DFT results

| compound | space group | system | experimental value | method | remark | result |
|---|---|---|---|---|---|---|
| InAlAsSb | R3m | - | - | LDA | doubtful: it includes the strain energy of another functional's geometry | E_form -0.14 eV atom⁻¹ |
| CsGeBrI₂ | Cm | - | - | MACE-MPA-0 (machine-learned potential) | - | volume 44.3 Å^3/atom |
| Sr₂RuBiO₆ | P4/mmm | same cell size and shape as Sr₂RuNbO₆ | - | PBE | doubtful | spin polarization ratio near the Fermi energy -48.88 % |
| romarchite (SnO) | - | (001) biaxial strain, ε = +2.4% | unstrained SnO (P4/nmm): volume 17.48 Å³/atom (diffraction) | PBE+D3(BJ) | - | volume 18.0 Å^3/atom |
| HgZnSeTe | R3m | ε_[11-20] = +2%, uniaxial | - | PBE | - | volume 30.2 Å^3/atom |
| Zr₂N₂ClBr | - | ultrathin sheet | - | HSE06@PBE | doubtful | VBM depth below vacuum 6.97 eV |
| BaTe₃ | P-42₁m | - | a = 7.915, c = 4.43 Å | PBEsol | - | a-axis lattice constant 7.920 Å; unit-cell edge length c 4.253 Å; crystallographic density Dx 6.476 g/cc; largest Te–ligand distance in the first coordination shell 3.064 Å |
| WMoN₂ | Pmm2 | ε_[001] = -1.2%, uniaxial | - | PBEsol | - | largest W–ligand distance in the first coordination shell 2.178 Å; average strain perpendicular to the loading direction 0.288 % |
| V₃TaNb₂C₆ | P-6 | +2.4% shear deformation between [11-20] and [1-100] | - | MACE-MPA-0 (machine-learned potential) | - | strain energy Es 0.941 meV per atom; tangential stress 1.078 GPa |
| In₂AlP₂As | Cm | ε_[010] = -1%, uniaxial | - | PBEsol | doubtful | static dielectric constant 13.8 |
| InGaAsSb | R3m | -4.5% biaxial strain in the (0001) plane, other dimensions held | - | PBE | - | average nearest-neighbor distance 2.575 Å; smallest first-neighbour distance of arsenic 2.524 Å; largest As–ligand distance in the first coordination shell 2.618 Å |
| Co2Si | Fm-3m | - | Co2Si (Pnma): volume 10.89 Å³/atom (diffraction) | PBE | - | volume 12.3 Å^3/atom |